Calculated properties

Task: estimate the r²SCAN result for Ge2Sb2Te5 (space group Cm) (uniaxial strain ε = +3% along [001]).
Answer: energy relative to the unstrained cell 4.272 meV/atom and uniaxial stress, positive in tension 1.331 GPa

Task: estimate the r²SCAN result for Rh2LaAs2 (space group P4/nmm) (biaxial ε∥ = -1.5%, (001) plane).
Answer: strain normal to the (001) plane 1.722 %

Q: What does GGA-PBEsol give for La2ScYO6 (space group P21/c)?
A: The volume is 14 Å³ per atom.

Task: estimate the GGA-PBEsol result for GaSc5Y2N8 (space group P4/mmm) (biaxial ε∥ = +1%, (001) plane).
Answer: volume 12 Å³ per atom

Task: estimate the PET-OMat-S (machine-learned potential) result for Al3Cu3Ni2 (space group P4mm) (under an applied pressure of 15 GPa).
Answer: volume 11 Å³ per atom

Task: estimate the r2SCAN+rVV10 result for In2O3 (space group Pbcn).
Answer: volume 12 Å³ per atom
When In2O3 (R-3c) is measured, the volume is 12.61 Å³/atom (diffraction).

Task: estimate the GGA-PBEsol result for a sheet of ZnIn2S4 (+2.4% biaxial strain in its plane) (remark: doubtful).
Answer: work function 4.6 eV

Task: estimate the PW91 result for SnGeSi2O8 (space group P1).
Answer: hole mass (harmonic mean over directions) 3.086 m_e

Q: What does SevenNet-l3i5 (machine-learned potential) give for CoPdSbAs (space group Pmm2)?
A: The formation energy is -0.3 eV per atom.

Q: What does r²SCAN give for ordered In0.5Ga0.5As (space group P3m1)?
A: The volume is 26 Å³ per atom.

Q: What does PET-MAD-S 1.6 (machine-learned potential) give for Au7In3Sn2Bi3 (space group P3m1)?
A: The elastic constant C44 is 7.88 GPa, the Poisson's ratio (Hill average) is 0.474, the longitudinal speed of sound in a polycrystal is 2.424 km/s, the transverse speed of sound in a polycrystal is 0.536 km/s and the elastic Debye temperature is 62.76 K.

Q: What does r²SCAN give for Cu5In3O4 (space group C2/m) (under an applied pressure of 5 GPa)?
A: The density of states within about 0.4 eV of the Fermi level is 0.124 states/eV per atom.

Q: What does HSE give for a sheet of YInTe2Cl2 (remark: doubtful)?
A: The ionization energy is 6.3 eV.

Task: estimate the PBE+D3 result for ordered SnSe1.25S0.75 (space group Cm) (uniaxial strain ∥ [100]: +1%, transverse dimensions constant).
Answer: calculated band gap 0.4 eV

Task: estimate the r²SCAN result for NbTaNa2O6 (space group Pmm2) (under an applied pressure of 6 GPa) (remark: doubtful).
Answer: electron effective mass 0.43 electron masses

Q: What does SevenNet-0 (machine-learned potential) give for Ni2CoSi6 (space group Immm) (biaxial ε∥ = +0.75%, (001) plane)?
A: The energy relative to the unstrained cell is 0.555 meV/atom and the mean in-plane stress, positive in tension is 0.937 GPa.

Q: What does GGA-PBE give for a sheet of HfTiSe2Te2 (+1% biaxial strain in its plane)?
A: The energy relative to the unstrained cell is 1.347 meV/atom and the mean in-plane stress, positive in tension is 0.598 N/m.

Q: What does MACE-MPA-0 (machine-learned potential) give for GaFe3Mn3Si (space group R3m)?
A: The shear modulus (Hill average) is 74.14 GPa, the Young's modulus (Hill average) is 193.1 GPa, the elastic constant C11 is 301.7 GPa, the elastic constant C12 is 109.7 GPa, the elastic constant C13 is 78.32 GPa and the elastic constant C33 is 326.5 GPa.

Q: What does GGA-PBEsol give for Sn2K2Se5 (space group C2/c) (biaxial ε∥ = -1%, (010) plane)?
A: The lattice constant a is 11.43 Å, the lattice constant b is 8.308 Å, the lattice constant c is 11.77 Å, the density is 4.435 g/cm³, the mean distance to the nearest neighbour is 2.719 Å and the shortest distance from K to its first shell of neighbours is 3.269 Å.

Q: What does r²SCAN give for TiSi3O8 (space group P3m1) (P3m1 order with 50% unlike pairs)?
A: The calculated band gap is 4.7 eV.

Q: What does GGA-PBE give for MnO2 (space group P42nm) (biaxial ε∥ = -3%, (001) plane) (remark: doubtful)?
A: The energy relative to the unstrained cell is 21.36 meV/atom.

Task: estimate the DFT-LDA result for In3AlO6 (space group R3) (remark: doubtful).
Answer: hole mass (harmonic mean over directions) 1.665 m_e

Q: What does r²SCAN give for NbSiC2 (space group P63mc) (remark: without LO-TO splitting)?
A: The highest zone-center phonon is 712 cm⁻¹.

Q: What does GGA-PBEsol give for Al3Co6TaTi2 (space group Pmm2) (biaxial ε∥ = +1.5%, (001) plane)?
A: The magnetic moment is 0.0 μB per atom.